Q: What does DFT-PBEsol give for GaRhMg (P-62m)?
A: The volume is 16.0 Å³ per atom.

Q: What does PET-OMat-S (machine-learned potential) give for Al₂Ga₃AsP₄ (Imm2)?
A: The volume is 21.4 Å³ per atom.

Task: estimate the EAM (force field) result for NiPtAu8 (P4/m).
Answer: volume 16.2 Å³ per atom

Q: What does rigid-ion Morse (force field) give for SnMg₄GeO₈ (F-43m)?
A: The volume is 11.0 Å³ per atom.

Q: What does r2SCAN+D3(BJ) give for Bi2OS2 (Ibam)?
A: The volume is 21.6 Å³ per atom.

Task: estimate the DFT-PBEsol result for CuBeF₄ (P2₁/c).
Answer: volume 9.4 Å³ per atom

Task: estimate the AM05 result for Mo₂HfSi₆ (C222).
Answer: volume 13.9 Å³ per atom

Task: estimate the DFT-r2SCAN result for Ca2TaO3 (C2/m).
Answer: volume 12.2 Å³ per atom

Q: What does MS0 give for Co4GeSi (P4/mmm) (remark: doubtful)?
A: The volume is 12.5 Å³ per atom.

Q: What does DFT-r2SCAN give for Sr4Ir4TlCdSi2 (I4mm)?
A: The volume is 24.4 Å³ per atom.

Task: estimate the N12 result for BaFrF₃ (R3c).
Answer: volume 25.1 Å³ per atom

Task: estimate the rVV10 result for Sn₄AuPt (P4/mmm).
Answer: volume 25.7 Å³ per atom

Task: estimate the rigid-ion Morse (force field) result for CuGdO₂ (P6₃/mmc) (at p = 3 GPa) (remark: doubtful: it relaxed to a cell whose proportions differ from the given one's by over 8%).
Answer: volume 15.3 Å³ per atom

Task: estimate the vdW-DF3-opt1 result for ordered Nb₃Te₀.₅Se₀.₅ (Pm-3).
Answer: volume 17.4 Å³ per atom

Task: estimate the DFT-PBEsol result for RbI (P63/mmc).
Answer: volume 48.6 Å³ per atom
Measurements on RbI (Fm-3m) find a volume of 49.47 Å³/atom (diffraction).

Task: estimate the DFT (LDA) result for wurtzite magnesium telluride (-3% uniaxial strain parallel to [11-20]).
Answer: volume 32.2 Å³ per atom
In experiments on unstrained MgTe (P63mc), the volume is 32.42 Å³/atom (diffraction).

Q: What does r2SCAN+D3(BJ) give for TaNTe (R-3m)?
A: The volume is 18.6 Å³ per atom.

Task: estimate the DFT-HSE06 result for VWC₂ (P31m).
Answer: volume 10.3 Å³ per atom

Q: What does MACE-MPA-0 (machine-learned potential) give for Al₄GaPSb₄ (R3m) ((0001) plane strained biaxially by +1%)?
A: The volume is 28.2 Å³ per atom.

Q: What does DFT-PBEsol give for iridium (Ir) (R-3m)?
A: The volume is 14.1 Å³ per atom.
Measurements on Ir (Fm-3m) find a volume of 14.15 Å³/atom (diffraction).

Q: What does DFT-r2SCAN give for GaPd₂Mg₆ (P-3m1)?
A: The volume is 18.0 Å³ per atom.

Task: estimate the DFT-PBEsol result for AlAsO4 (I41/amd).
Answer: volume 9.9 Å³ per atom
Experiment gives AlAsO4 (P3121) a volume of 13.68 Å³/atom (diffraction).

Task: estimate the DFT (LDA) result for strontium thioaluminate (SrAl₂S₄) (I422).
Answer: volume 22.0 Å³ per atom

Q: What does HISS+SOC give for Al₂CuAgSe₄ (I-42m)?
A: The volume is 23.0 Å³ per atom.

Q: What does SevenNet-l3i5 (machine-learned potential) give for ZrWSi₂ (Imm2)?
A: The volume is 16.7 Å³ per atom.

Task: estimate the PET-OMat-S (machine-learned potential) result for silicon carbide (SiC) (Pnnm).
Answer: volume 11.0 Å³ per atom
Experimentally, SiC (R3m) has a volume of 10.36 Å³/atom (diffraction).

Task: estimate the PET-MAD-S 1.6+D3(BJ) (machine-learned potential) result for Ir₃Rb₂CsS₆ (Cm) ((001) plane strained biaxially by -1%).
Answer: volume 21.1 Å³ per atom

Q: What does vdW-DF2 give for HgSbO₂I (P2₁/m)?
A: The volume is 26.5 Å³ per atom.

Task: estimate the DFT-PBEsol result for SrZrAs2O8 (C2/m).
Answer: volume 15.0 Å³ per atom

Q: What does optB88-vdW give for Sb₂O₂Se (I4/mmm)?
A: The volume is 18.1 Å³ per atom.

Task: estimate the PET-MAD-S 1.6 (machine-learned potential) result for Sn₂ZnC₃N₆ (C2/m) (at p = 16 GPa).
Answer: volume 11.5 Å³ per atom

Q: What does DFT-PBEsol give for TiMoAlN (P-6m2)?
A: The volume is 12.9 Å³ per atom.